Computed values

SrFePu2N4 in #63 by r²SCAN -> largest spin moment within a sphere 3.64 μB
V(BF4)F in #15 by r2SCAN+U -> largest spin moment within a sphere 2.22 μB, mean spin splitting in the top 1 eV of filled states 0.012 eV, mean spin splitting in the bottom 1 eV of empty states 0.080 eV, best other order less best altermagnet -0.1 meV per magnetic atom
NiV(BO3)2 in P-1 by r2SCAN+U -> largest spin moment within a sphere 1.72 μB
Fe2AsS3 in #6 by r²SCAN -> largest spin moment within a sphere 1.00 μB
columbite-(Mn) (manganese niobate) by r2SCAN+U -> largest spin moment within a sphere 4.21 μB, best other order less best altermagnet -1.0 meV per magnetic atom
CeCoGe3 in #107 by r²SCAN -> largest spin moment within a sphere 0.88 μB
USbS4 in #10 by r2SCAN+rVV10 -> largest spin moment within a sphere 1.22 μB
AgV2O6 in C2/c by r²SCAN -> largest spin moment within a sphere 0.41 μB
V2Te in #129 by r2SCAN+rVV10 -> largest spin moment within a sphere 0.94 μB
NiSeO2 in #1 by r2SCAN+U -> largest spin moment within a sphere 1.60 μB
Hf2CoSb in #11 by r²SCAN -> largest spin moment within a sphere 0.89 μB
MgV2O4 in #88 by r2SCAN+U -> largest spin moment within a sphere 1.50 μB, best other order less best altermagnet -2.8 meV per magnetic atom; vs experiment: MgV2O4 (tetragonally distorted spinel, I-4m2): ordered moment = 0.47 μB (for V, neutron diffraction)
ScWO4 in #65 by r2SCAN+U -> largest spin moment within a sphere 0.45 μB
Ti4RhIn3 in #123 by r²SCAN -> largest spin moment within a sphere 0.59 μB
MoSeCl3 in #15 by r2SCAN+U+rVV10 -> largest spin moment within a sphere 1.49 μB, best other order less best altermagnet -2.9 meV per magnetic atom
MnRhZn in #8 by r²SCAN -> largest spin moment within a sphere 3.79 μB